compound	space group	system	method	remark	result	expt.
InPdLa	P-62m	(10-10) surface, t_film = 6.6 Å	r²SCAN+SOC	-	density of states within about 0.2 eV of the Fermi level 0.677 states/eV per atom	-
Sn3MgCa4	C2/c	neutral antisite Ca on the Sn sublattice (next to 8 Ca and 2 Sn), supercell of 32 atoms	HSE03	doubtful	density of states within about 0.4 eV of the Fermi level 0.181 states/eV per atom	-
pyrochlore-type Zr2La2O7	-	Lu substitutional on La, site fraction 1/8	AM05	-	calculated widest gap near the Fermi level 3.867 eV; calculated gap between filled and empty levels 3.867 eV	-
SrMg2PtIn	I4mm	-	HSE06	-	calculated band gap 0.00 eV	-
ZnNb4C2As	Amm2	-	r2SCAN	-	density of states within about 0.4 eV of the Fermi level 0.341 states/eV per atom	-
PtRhGe	F-43m	Co substitutional on Rh, site fraction 1/8	PBEsol	-	density of states within about 0.4 eV of the Fermi level 0.401 states/eV per atom	-
Zn5S2SeTe2	R3m	-	r2SCAN	-	volume 23.7 Å³/atom	-
Pd2MgCa2	Immm	(100) surface, t_film = 8.6 Å	r2SCAN	-	mean distance to the nearest neighbour 2.728 Å; distance between the film's outermost nuclei 6.602 Å; shortest distance between two atoms 2.582 Å	-
InMg2NaSe4	I-42m	(100) surface, t_film = 9.4 Å	r²SCAN+D3(BJ)	-	electron affinity 3.87 eV	-
ZrIn2Tl2Te4	P-1	-	SCAN0	doubtful: it includes the strain energy of another functional's geometry	energy of mixing from Tl4ZrTe4 and In4ZrTe4 in the C2/m structure -8.909 meV/atom	-
AlAgZr	-	slab cut parallel to the (100) plane, approximately 11 Å thick	HSE06	-	calculated band gap 0.00 eV	-
Ti5GeSi2	Ama2	neutral Ti-on-Ge antisite, 32-atom cell	r2SCAN	-	mean outward shift of the defect site's first shell of neighbours -0.005 Å; largest shift of a host atom 0.214 Å	-
CdLiBO3	P-6	In substitutional on Cd, site fraction 1/6	HSE06	doubtful: it includes the strain energy of another functional's geometry	substitution energy 1.02 eV	-
GaNiFe6N2	Fm-3m	neutral antisite Ni on the Ga sublattice, 40-atom supercell, referenced to the pure elements	PET-OMat-S (machine-learned potential)	-	formation energy 0.61 eV	-
SnGeSi2O8	P-4	-	HISS	-	calculated widest gap near the Fermi level 6.800 eV; calculated gap between filled and empty levels 6.800 eV	-
Sn2Pd2Te5Se3	P1	-	MS-B86bl	doubtful: it includes the strain energy of another functional's geometry	energy of mixing from PdSnSe4 and PdSnTe4 in the P21/c structure 14.63 meV/atom	-
Ni6Fe5Mn	C2/m	(100) surface, t_film = 18.2 Å	PBEsol	-	density of states within about 0.2 eV of the Fermi level 0.949 states/eV per atom; spin polarisation near the Fermi level -18.91 %; largest spin moment on one atom 2.844 μB	-
BeGeAs2	I-42d	-	HSE06	-	volume 19.7 Å³/atom	-
TiNiO3	R3c	-	MGGAC	not the ground state	magnetic moment 0.40 μB/atom	TiNiO3 (R-3): saturation moment per atom = 0.446 μB (in a saturating field, 1.5 K, pulsed-field magnetisation)
CsCdTlCl6	P312	(11-20) surface, 6.8 Å film	r2SCAN	-	electron affinity 5.19 eV	-
WCs2OBr5	I4mm	-	LDA	doubtful: the average over energy may be far from the value at the Fermi level itself, and can even change the other way	density of states within about 0.4 eV of the Fermi level 0.282 states/eV per atom	-
K2CsCl3	Immm	(010) surface, t_film = 9.8 Å	r2SCAN	-	ionization potential 6.25 eV	-
GaAgAuSc	F-43m	-	vdW-DF	-	density of states within about 0.2 eV of the Fermi level 0.387 states/eV per atom; mean Fermi velocity 6.422 10⁵ m/s	-
Ti3B4	Immm	(100) surface, t_film = 6.0 Å	PBEsol	-	surface energy 3.80 J/m2	-